Calculated properties

Task: estimate the DFT-PBE result for HgTe (F-43m).
Answer: crystal density 7.423 g/cm^3, mean nearest-neighbour distance 2.878 Å, lattice constant a 6.647 Å and mean bond length between the Hg site and its 4 nearest neighbours 2.878 Å
Experiment gives HgTe (F-43m) a density of 8.1 g/cm³ (zincblende, 300 K) and a = 6.429 Å (sphalerite, 298 K).

Q: What does Stillinger-Weber (force field) give for ordered Hg₀.₅Zn₀.₅Se (P3m1)?
A: The volume is 25.3 Å3/atom.

Q: What does DFT-PBE give for Ge3Si (C2/m)?
A: The lattice constant a is 8.027 Å, the unit cell dimension b is 8.031 Å, the unit-cell parameter c is 6.951 Å, the crystal density is 4.464 g/cm^3, the mean nearest-neighbour distance is 2.419 Å and the interaxial angle β in the conventional cell is 125.2 deg.

Q: What does PET-OMAD-S (machine-learned potential) give for TiW₃C₂N₂ (P3m1)?
A: The bulk elastic modulus is 325 GPa.

Task: estimate the optB86b-vdW result for ScInO₃ (R32) (under biaxial strain of +3% in the (0001) plane, other dimensions fixed).
Answer: conduction-band effective mass 0.34 m_e

Task: estimate the DFT-PBEsol result for PdAu (R3̄m) (+2.4% biaxial strain parallel to (101̄0)).
Answer: out-of-plane strain normal to (101̄0) -2.766 %

Task: estimate the DFT-PBEsol result for Ni₃Ag₃Sn₂ (P4mm).
Answer: density of electronic states g(E) within roughly 0.2 eV on either side of the Fermi level 0.579 states/eV per atom

Q: What does DFT-PBEsol give for BaLaBiH₈ (C2)?
A: The formation energy is -0.15 eV atom⁻¹.

Task: estimate the PET-OMAD-S (machine-learned potential) result for InAlPSb (P3m1) (+0.75% biaxial strain in the (11-20) plane).
Answer: total energy per atom referenced to zero strain 0.957 meV atom⁻¹ and avg. in-plane stress (+ = tension) 0.774 GPa

Task: estimate the DFT-PBEsol result for TaTi2C2Si (P3m1).
Answer: formation energy -0.86 eV atom⁻¹

Task: estimate the PBEsol+D3(BJ) result for potassium fluoride (Fm3̄m) (+1.6% biaxial strain parallel to (001)) (remark: without LO-TO splitting).
Answer: highest phonon wavenumber at q = 0 (without LO–TO splitting) 219 cm⁻¹
Experiment gives unstrained KF (Fm-3m) a highest zone-centre phonon of 185.8 cm⁻¹.

Q: What does PET-OMat-S (machine-learned potential) give for Li₃Cu₂SbO₆ (C2/m)?
A: The GH is 47.45 GPa, the E_VRH is 120.8 GPa, the Hill-averaged Poisson ratio is 0.274, the polycrystalline longitudinal elastic wave velocity vl is 5.504 km/s, the transverse elastic wave velocity in the polycrystal is 3.072 km/s and the θD^el is 471.6 K.

Q: What does SevenNet-0 (machine-learned potential) give for bismuth tantalate (I4₁/a)?
A: The energy relative to the Cmmm phase is -85.14 meV atom⁻¹.

Q: What does MACE-MPA-0 (machine-learned potential) give for B20 nickel monosilicide (P2₁3)?
A: The bulk elastic modulus is 188 GPa.
Experimentally, NiSi (P213) has a bulk modulus of 161 GPa (powder, diamond anvil cell XRD at room temperature).

Q: What does DFT (LDA) give for WMoS4 (P-6m2) (+1.5% biaxial strain in the (0001) plane)?
A: The conduction-band effective mass is 0.63 m_e.

Task: estimate the GW (G0W0 from PBE) result for lead metastannate (P4mm).
Answer: computed bandgap 2.06 eV
As measured, PbSnO3 (Fd-3m) has a band gap of 2.8 eV (powder, UV-vis diffuse reflectance).